Simulation summary

WC run on Ge2Si (P3m1) finished: atomic volume = 21.9 Å^3/atom
HSE06 run on Pd6InSn (#225) finished: calculated band-gap energy = 0.00 eV
r2SCAN run on NaAgSe (#216) finished: electron effective mass = 0.08 mₑ
PET-OMat-S+D3(BJ) (machine-learned potential) run on SnPtS4 (#164), +1.5% strain applied along the [1-100] axis finished: atomic volume = 19.9 Å^3/atom
PBEsol run on MgPd2Cd3 (#191), fixed MgPd2Zn3 cell finished: lowest zone-center optical phonon frequency (negative if imaginary) = -109.5 cm^-1
HSE06 run on CsKNa2Se2 (P4mm) finished: calculated lowest direct bandgap = 2.910 eV
r2SCAN run on Ga7AlN8 (R3m) finished: atomic volume = 11.3 Å^3/atom
PBEsol run on Cd3Se2Te (#44) finished: atomic volume = 30.0 Å^3/atom
r2SCAN run on Cu4P (#87) finished: incompressibility = 147 GPa
r2SCAN run on CsHTe3 (#4) finished: atomic volume = 40.9 Å^3/atom
r2SCAN run on Sr2Ru2NiIrAs4 (C222), -2.4% biaxial strain in the (010) plane finished: electronic density of states near the Fermi level (within about 0.2 eV) = 0.473 states/eV per atom, elastic strain energy = 11.51 meV/atom, direction-averaged in-plane stress σ_ip (positive for tension) = -4.058 GPa
rVV10 run on Bi2Se2IBr (#6) finished: lowest zone-center optical phonon frequency (negative if imaginary) = 37.61 cm^-1
SG4 run on ZnHgSnGeP4 (#82) finished: orientationally averaged effective hole mass (harmonic average) = 0.126 mₑ, polycrystalline shear modulus in the Voigt-Reuss-Hill approximation = 39.00 GPa, Young's modulus (Voigt–Reuss–Hill average) = 99.87 GPa, C11 = 110.4 GPa, C12 = 58.53 GPa, C13 = 58.83 GPa
HSE06 run on zinc telluride (#181), +2.25% strain applied along the [0001] axis finished: atomic volume = 26.4 Å^3/atom [lab value: unstrained ZnTe (F-43m): volume = 28.22 Å³/atom (diffraction)]
PBEsol run on Mg5S3SeTe (#44), P = 0.5 GPa (remark: without LO-TO splitting) finished: highest Γ-point phonon frequency = 374 cm^-1
HSE06 run on Ti4SnN2O (#187) (remark: doubtful: it includes the strain energy of another functional's geometry) finished: E_f = -1.63 eV/atom